Simulation summary

compound  space group  lab value  method  result
AuSeBr  Pnma, #62  volume 25.44 Å³/atom (diffraction)  r2SCAN+rVV10  V/N 25.9 Å³/atom
La8CSe4S3  R-3m, #166  -  r2SCAN+rVV10  Fermi-level DOS projected onto La 5d orbitals (per eV per La atom) 0.65; Fermi-level DOS projected onto La 4f orbitals (per eV per La atom) 0.13; Fermi-level DOS projected onto C 2p orbitals (per eV per C atom) 0.085; Fermi-level DOS projected onto Se 4p orbitals (per eV per Se atom) 0.065; Fermi-level DOS projected onto S 3p orbitals (per eV per S atom) 0.045
Ba2CeTa2N6  I4/mmm  -  DFT-r2SCAN  E(VB) − E(VB−1) 0.21 eV
Co4As3P  Pm  -  DFT-HSE06  calculated band gap Eg 0.00 eV